First-principles data

Compound, Space group, Case, experimental value, Functional, Remark, Result
In4Al2As5Sb, Cm, -, -, DFT-LDA, doubtful: it includes the strain energy of another functional's geometry, E_form -0.24 eV atom⁻¹
AgSc2KTe4, #10, -, -, DFT (PBE), -, hole conductivity effective mass (directional harmonic mean) 0.245 m0
L10 PtNi, -, -, -, DFT (PBE), without LO-TO splitting, highest Γ-point phonon frequency 230 cm⁻¹
Al8CuCo6Pt, #47, -, -, SevenNet-l3i5 (machine-learned potential), -, K_0 178 GPa
YLaH6O6, #174, "biaxial ε_∥ = +1.2%, (0001) plane", -, HSE06@PBE, -, theoretical bandgap energy 5.48 eV
WSiC2, #160, -, -, DFT (PBE), -, mean atomic volume 11.8 Å^3/atom
HfTiSi, #194, "biaxial ε_∥ = +2.4%, (0001) plane", -, PET-OMAD-S (machine-learned potential), -, frequency of the lowest Γ-point optical mode (negative values denote imaginary frequencies) 103.3 cm⁻¹
Cs2Zn2Sb2SeS5, Cm, -, -, PBE+D3(BJ), -, hole conductivity effective mass (directional harmonic mean) 0.848 m0
Ga4GeTe7, #164, -, -, DFT-LDA, -, DOS within ~0.4 eV of E_F 0.438 states/eV per atom
Sn3In, #225, uniaxial strain ∥ [111]: -0.8%, -, r2SCAN meta-GGA, -, lattice parameter a 7.582 Å; crystallographic density D_x 7.177 g/cm³; mean nearest-neighbor separation 3.252 Å; min. Sn–1NN distance 3.248 Å; longest Sn bond length in the first coordination shell 3.295 Å; mean transverse strain ε_trans 0.383 %
Re2N3F3, C2, -, -, r2SCAN meta-GGA, doubtful: it includes the strain energy of another functional's geometry, E_form -0.97 eV atom⁻¹
Al2Ta5C3, #166, "biaxial ε_∥ = +2%, (0001) plane", -, MACE-MPA-0 (machine-learned potential), -, mean atomic volume 14.0 Å^3/atom
PbCuGd, #194, -, -, PET-OMat-S (machine-learned potential), -, mean atomic volume 23.3 Å^3/atom
AgCu2In, P3m1, -, -, PBE+D3(BJ), -, average v_F 9.268 10⁵ m/s
Hf3Se2Te4, #156, -, -, r2SCAN+rVV10, -, DOS within ~0.2 eV of E_F 0.174 states/eV per atom
RuCu2Al6, I4/mmm, at 3 GPa, -, r2SCAN meta-GGA, -, DOS within ~0.2 eV of E_F 0.401 states/eV per atom
SnSi5C6, P3m1, -2% uniaxial strain along [1-100], -, DFT (PBEsol), -, mean transverse strain ε_trans 0.341 %
GaBP2, P-4m2, -, -, rSCAN, -, average electron effective mass 0.26 m0
InGa3Sb4, P-43m, "-2.25% biaxial strain in the (111) plane, other dimensions held", -, MACE-MPA-0 (machine-learned potential), -, "strain-induced change in total energy 12.04 meV per atom; average in-plane normal stress (+ tensile, − compressive) -2.863 GPa"
Al2O3, #160, -, Al2O3 (R-3c): volume 8.47 Å³/atom (diffraction), CHGNet 0.3.0 (machine-learned potential), -, mean atomic volume 9.3 Å^3/atom
B2 YZn, Pm-3m, at 6 GPa, YZn (Pm-3m) at ambient pressure: a = 3.577 Å, DFT (PBE), -, lattice parameter a 3.479 Å; crystallographic density D_x 6.086 g/cm³; mean nearest-neighbor separation 3.013 Å; min. Zn–1NN distance 3.013 Å; longest Zn bond length in the first coordination shell 3.013 Å; volume strain ε_V -8.098 %
K2ZrMoO6, P4/mmm, -, -, r2SCAN meta-GGA, -, DOS within ~0.2 eV of E_F 0.104 states/eV per atom
Mg3SSe2, #156, uniaxial strain ∥ [11-20]: -1%, -, DFT (PBE), -, total (electronic + ionic) dielectric constant 7.1
Mg4SnGeSi2N8, P1, +0.75% uniaxial strain along [100], -, DFT (PBE), -, theoretical lowest direct bandgap 2.768 eV